{"compound": "AlNbO6Pb2", "space_group": "#225", "method": "DSH", "calculated min. direct gap [eV]": 4.843}
{"compound": "F2O6P2Si", "space_group": "#147", "system": "+1.5% biaxial strain parallel to (0001), zero out-of-plane strain", "method": "HLE16", "calculated min. direct gap [eV]": 7.182}
{"compound": "Cu2S2Se2SnZn", "space_group": "#1", "method": "r²SCAN", "calculated min. direct gap [eV]": 0.309}
{"compound": "C6H10Br2HgN2S4", "space_group": "#2", "system": "1.5 GPa", "method": "DD-PBE0", "calculated min. direct gap [eV]": 4.919}
{"compound": "Cd5HgS3Se2Te", "space_group": "#8", "system": "-0.8% (001) biaxial strain", "method": "GW (G0W0@r²SCAN)", "calculated min. direct gap [eV]": 1.095}
{"compound": "Hf2N2Se", "space_group": "#194", "method": "HSE06", "calculated min. direct gap [eV]": 2.807, "median of the energy distribution of optical transitions [eV]": 6.926}
{"compound": "C6H3Cl2NO2", "space_group": "#11", "method": "AM05", "calculated min. direct gap [eV]": 2.352}
{"compound": "As2S2Se", "space_group": "R-3m", "method": "rev-vdW-DF2", "calculated min. direct gap [eV]": 0.675}
{"compound": "Pb5Se4Te", "space_group": "R3m", "method": "AM05", "calculated min. direct gap [eV]": 1.668}
{"compound": "RbSe2Yb", "space_group": "#166", "system": "lattice parameters set to RbEuSe2 values", "method": "HSE06", "remark": "4f levels left out", "calculated min. direct gap [eV]": 3.601}
{"compound": "BaIrRhO6", "space_group": "P312", "method": "HSE06", "remark": "doubtful", "calculated min. direct gap [eV]": 0.617}
{"compound": "BeHg3S2Se2", "space_group": "#35", "method": "r²SCAN", "calculated min. direct gap [eV]": 0.640}
{"compound": "ramsdellite titanium(IV) oxide", "space_group": "#62", "system": "uniaxially strained by +3% along [010]", "method": "mBEEF", "calculated min. direct gap [eV]": 2.986, "observed": "unstrained TiO2 (anatase, I41/amd): smallest direct gap = 3.5 eV"}
{"compound": "ordered Hg0.5Mg0.5S", "space_group": "#160", "method": "PBEsol", "calculated min. direct gap [eV]": 0.701}
{"compound": "Ba2BiLi2Sb", "space_group": "#74", "system": "+2% (001) biaxial strain", "method": "GW (G0W0@r²SCAN)", "calculated min. direct gap [eV]": 0.960}
{"compound": "C4H4Br2", "space_group": "#2", "method": "DD-RSH-CAM", "calculated min. direct gap [eV]": 5.581}
{"compound": "Hg2Mg2S7Zn3", "space_group": "#8", "method": "HSE06", "calculated min. direct gap [eV]": 2.420}
{"compound": "In2Al3As4Sb", "space_group": "Imm2", "system": "on the lattice of Ga2Al3As4Sb", "method": "revPBE0", "calculated min. direct gap [eV]": 2.289}
{"compound": "HgMg4Se2Te3", "space_group": "#160", "system": "uniaxially strained by +0.8% along [11-20]", "method": "LAK", "calculated min. direct gap [eV]": 1.258}
{"compound": "PbZrS3", "space_group": "Pm-3m", "method": "LDA", "calculated min. direct gap [eV]": 0.759}
{"compound": "β-lutetium disilicate", "system": "3 GPa", "method": "LDA", "calculated min. direct gap [eV]": 4.573, "observed": "Lu2Si2O7 (C2/m) at ambient pressure: optical gap = 7.15 eV (10 K, exciton peak in synchrotron VUV luminescence excitation)"}
{"compound": "MgMoO6Te", "space_group": "#18", "system": "+3% biaxial strain parallel to (001), zero out-of-plane strain", "method": "DD-r²SCANH", "calculated min. direct gap [eV]": 5.108}
{"compound": "tetragonal calcium titanium trioxide", "space_group": "#140", "system": "-4.5% biaxial strain parallel to (001), zero out-of-plane strain", "method": "PBEsol+U", "calculated min. direct gap [eV]": 2.988, "observed": "unstrained CaTiO3 (orthorhombic perovskite, Pnma): smallest direct gap = 3.5 eV (Gamma-Gamma, approximate)"}
{"compound": "C6H12N2PdS4", "space_group": "#2", "system": "4.5 GPa", "method": "rVV10", "calculated min. direct gap [eV]": 2.032}
{"compound": "γ-calcium orthosilicate", "method": "sX-LDA", "calculated min. direct gap [eV]": 5.608}
{"compound": "In3O7V", "space_group": "#160", "method": "HSE06", "calculated min. direct gap [eV]": 4.376}
{"compound": "alpha-sodium monouranate", "system": "sheared by +1.5% between the [100] and [010] axes", "method": "HSE06", "calculated min. direct gap [eV]": 3.889}
{"compound": "BiSH", "space_group": "P3m1", "system": "on the lattice of BiSF", "method": "HSEsol", "calculated min. direct gap [eV]": 1.484}
{"compound": "krypton (Kr)", "space_group": "#194", "method": "HSEsol", "calculated min. direct gap [eV]": 8.600, "hole eff. mass (directional harmonic avg.) [m0]": 3.142, "observed": "Kr (solid, Fm-3m): band gap = 11.7 eV (from Wannier series limit, n=2 and 3 lines, optical exciton series)"}
{"compound": "B-ditantalum pentoxide", "space_group": "#15", "system": "uniaxially strained by +2.25% along [100], zero transverse strain", "method": "HSE06", "calculated min. direct gap [eV]": 4.647, "total energy per atom referenced to zero strain [meV per atom]": 5.705, "uniaxial stress σ (positive in tension) [GPa]": 7.146, "observed": "unstrained Ta2O5 (Amm2): band gap = 4.0 eV (powder, diffuse reflectance)"}
{"compound": "InAlTe2", "space_group": "I4/mcm", "method": "HSE06", "calculated min. direct gap [eV]": 0.401}
{"compound": "gallium sesquioxide (Ga2O3)", "space_group": "#62", "method": "HSE06", "calculated min. direct gap [eV]": 3.565, "observed": "Ga2O3 (β, C2/m): smallest direct gap = 4.9 eV (ARPES)"}